Computed values

At the r²SCAN level, Fe2PdSb6 (P21/c) shows a largest atomic moment of 1.64 μB, a magnetisation of 0.00 T, a size of the spin polarisation at Fermi level of 0.00 % and a lead of parallel spins over the best other order of -53 meV per magnetic atom. Experiment gives Y2Cu2O5 (Pna21) a volume of 13.05 Å³/atom (diffraction) and a formation enthalpy of -2210 kJ/mol (powder, 298.15 K). According to a learned potential, on a structure that the potential relaxed and DFT didn't, Y2Cu2O5 (P42/m) has a volume by a learned potential, on a structure that it relaxed and DFT didn't of 11.69 Å³ per atom, a formation energy by a learned potential, on a structure that it relaxed and DFT didn't of -2.512 eV per atom and an energy above rivals by a learned potential, on a structure that it relaxed and DFT didn't of 44 meV per atom.